Calculated properties

With PBEsol, we obtain for Zr2CuSe4 (space group Fd-3m) an a-axis length of 10.79 Å, a D_calc of 5.941 g cm⁻³, a ⟨d_NN⟩ of 2.446 Å, a smallest first-neighbour distance of selenium of 2.349 Å and a longest Se bond length in the first coordination shell of 2.349 Å.

With PBEsol, we obtain for Fe2CoNiB2 (space group No. 28) ((001)-plane biaxial strain: +0.5%) a magnetic moment per atom of 0.73 Bohr magnetons per atom.

Calculations on Ta2F (space group No. 12) with PBE yield a calculated band gap E_g of 0.00 eV.

With LDA, we obtain for B2NP (space group P3m1) a lowest q = 0 optical phonon frequency ν_opt (minus sign if imaginary) of 278.6 cm-1.

With HSE06@PBE, we obtain for Cd2HgTe3 (space group C2221) a calculated band gap E_g of 0.73 eV.

Calculations on Si3C (space group No. 11) with MS2 yield a near-Fermi-level density of states (DOS, window half-width ≈ 0.2 eV) of 0.133 states/eV per atom.

Calculations on Ge2ZrSiO6 (space group Pmm2) with PBEsol yield a ΔH_f of -2.14 eV per atom.

Calculations on β-indium monoselenide with PBEsol+D3(BJ) yield a Hill shear modulus of 18.58 GPa, a Young's modulus (Voigt–Reuss–Hill average) of 48.15 GPa and a relative energy vs. the P-6m2 polymorph of 3.72 meV/atom.

Calculations on SrLaCrO4 (space group No. 19) with PBE+U yield an a-axis length of 5.802 Å, a lattice parameter b of 6.925 Å and a unit cell dimension c of 10.18 Å.

With HSE06@PBE, we obtain for ordered Cs0.5Rb0.5MgBr3 (space group No. 187) a calculated band gap E_g of 5.06 eV.

Calculations on MnNiPI (space group No. 156) with PBEsol yield a magnetic moment per atom of 0.76 Bohr magnetons per atom.

Calculations on 3C-silicon carbide (space group No. 216) with HSE06@PBE yield a calculated E_g (direct) of 5.737 eV. As measured, it has a smallest direct gap of 6.0 eV (cubic, 300 K).

With MACE-MPA-0 (machine-learned potential), we obtain for TaNb3O8 (space group C2/m) (+1% uniaxial strain along [100]) an atomic volume of 12.2 A^3/atom.

With PBE0, we obtain for Cs2CaV4O12 (space group No. 123) a calculated band gap E_g of 4.73 eV.

With PBEsol, we obtain for gold(III) oxide (Au2O3) (space group No. 43) an a-axis length of 10.47 Å, a lattice parameter b of 12.81 Å, a unit cell dimension c of 3.910 Å, a D_calc of 11.19 g cm⁻³, a ⟨d_NN⟩ of 1.979 Å and a smallest first-neighbour distance of gold of 1.959 Å. In the lab, it shows a = 10.52, b = 12.827, c = 3.838 Å (diffraction, on the paper's own axes) and a density of 10.61 g/cm³.

Calculations on nickel monosilicide (NiSi) (space group No. 59) (uniaxial strain ∥ [010]: +1.5%) with WC yield a near-Fermi-level density of states (DOS, window half-width ≈ 0.2 eV) of 0.272 states/eV per atom and an average Fermi velocity of 5.773 10⁵ m/s.